Calculated properties

Within EAM (force field), WPt5 (P-62m) (+3% uniaxial strain along [1-100], other dimensions held) (remark: without LO-TO splitting) is found to have a highest phonon wavenumber at q = 0 (without LO–TO splitting) of 139 1/cm.

ZrMoV₄ intermetallic (F4̄3m) was studied in DFT-HSE06, where its E_form equals 0.01 eV/atom.

Within HISS, WAl₅ intermetallic (R32) (+3.6% strain applied along the [11̄00] axis) is found to have a volume of 15.3 Å³ per atom.

Within DFT-PBEsol, ordered MgSe₀.₅Te₀.₅ (P3m1) (shear strain of +6.75% between the [0001] and [11̄00] directions) is found to have a wavenumber of the lowest-lying optical phonon at the Brillouin zone centre (negative if imaginary) of 44.60 1/cm, a Tr(κL)/3 at 300 K of 7.562 W/m-K, a phonon thermal conductivity κph in the plane normal to c at 300 K of 8.095 W/m-K, a c-axis lattice thermal conductivity at 300 K of 6.495 W/m-K and an average κL at 300 K (isotopically pure) of 7.866 W/m-K.

Within WC, MoAs₂ (molybdenum diarsenide) (C2/m) is found to have a DOS within ~0.2 eV of EF of 0.368 states/eV per atom.

BaAuAl2Ge (I4mm) was studied in DFT-r2SCAN, where its ρλ product along [001] equals 76.73 10⁻¹⁶ Ω m².

Within PET-MAD-S 1.6 (machine-learned potential), ZrAuCu₄ intermetallic (F4̄3m) (-0.8% equibiaxial strain in (111)) is found to have a volume of 13.6 Å³ per atom.

ordered Sr₀.₅Ca₁.₅Mg₃Ga (R3m) was studied in DFT-PBEsol, where its wavenumber of the lowest-lying optical phonon at the Brillouin zone centre (negative if imaginary) equals 63.15 1/cm.

Within DFT-PBEsol, BaRaSe₂ (barium radium selenide) (Pmmn) (2:2 superlattice) is found to have a bulk modulus B of 39 GPa.

B20 nickel monosilicide (-3% equibiaxial strain in (001)) was studied in DFT-PBEsol, where its theoretical Eg equals 0.00 eV. In experiments on unstrained NiSi (Pnma), the band gap is 0 eV (metallic, no gap).

Within DFT (LDA), ordered PbS₀.₂Se₀.₄Te₀.₄ (R3m) is found to have a wavenumber of the lowest-lying optical phonon at the Brillouin zone centre (negative if imaginary) of 26.63 1/cm.

Within DFT-r2SCAN, Li₂AuI (lithium gold iodide) (Fm3̄m) is found to have a volume of 22.0 Å³ per atom.

SrBrI (P4/nmm) was studied in B3LYP, where its theoretical Eg equals 5.19 eV. In the lab, SrBrI (Pnma) shows an optical gap of 5.7 eV (78 K).

Within r2SCAN+D3(BJ), ZrSe₃ (zirconium triselenide) (P2₁/m) (+3% equibiaxial strain in (001)) (remark: without LO-TO splitting) is found to have a highest phonon wavenumber at q = 0 (without LO–TO splitting) of 307 1/cm. Experiment gives unstrained ZrSe3 (P21/m) a highest zone-centre phonon of 302 cm⁻¹ (298 K, Ag mode, Raman).

Within DFT (LDA), AgZrPO₅ (C2/c) is found to have an electron band mass of 0.55 m_e.

ZnAg₂SiTe₄ (I4̄2m) was studied in DFT-r2SCAN, where its E_form equals -0.20 eV/atom.